Task: estimate the PET-MAD-S 1.6 (machine-learned potential) result for Ba2SnTiO6 (space group Fm-3m) (-1% [110] uniaxial strain).
Answer: atomic volume 13.3 Å³ per atom

Q: What does GGA-PBE give for CuCd2GaS4 (space group I-42m)?
A: The atomic volume is 22.4 Å³ per atom.

Q: What does GGA-PBE give for BiAlO3 (space group R3m)?
A: The atomic volume is 11.5 Å³ per atom.

Task: estimate the GFN1-xTB (tight binding) result for Ga7AlP8 (space group P3m1).
Answer: atomic volume 22.4 Å³ per atom

Task: estimate the GGA-PBE result for Hf5Al2C3 (space group R-3m) (-3.6% isotropic strain within the (0001) plane).
Answer: atomic volume 15.1 Å³ per atom

Task: estimate the PBE+D3(BJ) result for Mg2Pb (space group Fm-3m) (at 2 GPa).
Answer: atomic volume 24.8 Å³ per atom
Experiment gives Mg2Pb (Fm-3m) at ambient pressure a volume of 26.62 Å³/atom (diffraction).

Q: What does GGA-PBEsol give for CaNiGeH (space group P4/nmm)?
A: The atomic volume is 14.7 Å³ per atom.
Experimentally, it has a volume of 15.52 Å³/atom (diffraction).

Q: What does PET-OMat-S (machine-learned potential) give for Y2In3BN6 (space group Cm)?
A: The atomic volume is 14.9 Å³ per atom.

Task: estimate the PET-MAD-S 1.6 (machine-learned potential) result for GeSiCSn (space group Cm) (at 20 GPa).
Answer: atomic volume 14.6 Å³ per atom

Q: What does DFT-LDA give for alpha-SnSe (space group Pnma) (-0.8% isotropic strain within the (100) plane)?
A: The atomic volume is 25.3 Å³ per atom.
In the lab, unstrained SnSe (Fm-3m) shows a volume of 27.27 Å³/atom (diffraction).

Task: estimate the vdW-DF-C09 result for MnP-type NiGe (+2% isotropic strain within the (001) plane).
Answer: atomic volume 13.6 Å³ per atom
Experimentally, unstrained NiGe (Pnma) has a volume of 13.40 Å³/atom (diffraction).

Task: estimate the GFN1-xTB (tight binding) result for In2Ga3AlP6 (space group P3m1).
Answer: atomic volume 23.4 Å³ per atom

Q: What does rSCAN give for Si (space group I4/mmm)?
A: The atomic volume is 14.2 Å³ per atom.
In experiments on Si (Fd-3m), the volume is 20.02 Å³/atom (298 K, diffraction).

Q: What does PET-OMAD-S (machine-learned potential) give for Ge5SiN8 (space group Pm) (+0.75% uniaxial strain along [010])?
A: The atomic volume is 12.1 Å³ per atom.

Q: What does LAK give for L11 CuPt (space group R-3m)?
A: The atomic volume is 14.3 Å³ per atom.

Task: estimate the GGA-PBE result for Ge3Si3N8 (space group Imm2) (-1% biaxial strain in the (001) plane).
Answer: atomic volume 9.2 Å³ per atom